DFT results

Task: estimate the DD-r2SCANH result for Ba substituting for Sr in Sr6TiO8 [Fm-3m] (1 in 12).
Answer: calculated maximum bandgap in the neighbourhood of the Fermi energy 5.541 eV and calculated energy gap between occupied and unoccupied states 5.541 eV

Task: estimate the HSE06 result for the point defect Sb_Se (site 1 of 2) in Cd2HgSeTe2 [No. 156] (1 out of 6).
Answer: calculated maximum bandgap in the neighbourhood of the Fermi energy 0.687 eV and calculated energy gap between occupied and unoccupied states 0.000 eV

Task: estimate the HSE06 result for the point defect O_F (next to 1 V) in Cs2VF4 [No. 139] (1 out of 20) (remark: not the ground state; doubtful).
Answer: calculated maximum bandgap in the neighbourhood of the Fermi energy 2.514 eV

Q: What does PBEsol give for the point defect Cl_Se (site 2 of 2) in RbKLi2Se2 [No. 99] (1 out of 8)?
A: The calculated maximum bandgap in the neighbourhood of the Fermi energy is 2.033 eV and the calculated energy gap between occupied and unoccupied states is 0.000 eV.

Q: What does HSE06 give for Cs3RbTe2 [No. 115]?
A: The calculated maximum bandgap in the neighbourhood of the Fermi energy is 2.506 eV and the calculated energy gap between occupied and unoccupied states is 2.506 eV.

Task: estimate the HSE06 result for the point defect Ge_B (site 2 of 2) in SrB4O7 [No. 31] (1 out of 16).
Answer: calculated maximum bandgap in the neighbourhood of the Fermi energy 3.604 eV, calculated energy gap between occupied and unoccupied states 2.361 eV, M_tot per cell 1 Bohr magnetons and largest single-site spin moment (m_max) 0.171 Bohr magnetons
Experimentally, undoped SrB4O7 (orthorhombic Pmn21) has an optical gap of 10.33 eV (optical absorption edge).

Q: What does r2SCANh give for the neutral point defect Hg_Te (site 4 of 6) in Cd3HgZn2Te6 [No. 156] (36 atoms per supercell)?
A: The calculated maximum bandgap in the neighbourhood of the Fermi energy is 0.462 eV and the calculated energy gap between occupied and unoccupied states is 0.038 eV.

Task: estimate the HSE06 result for the neutral point defect V_Al (site 2 of 5) in InGaAl5P7 [No. 160] (42 atoms per supercell) (remark: doubtful).
Answer: calculated maximum bandgap in the neighbourhood of the Fermi energy 1.093 eV, M_tot per cell 1 Bohr magnetons and largest single-site spin moment (m_max) 0.110 Bohr magnetons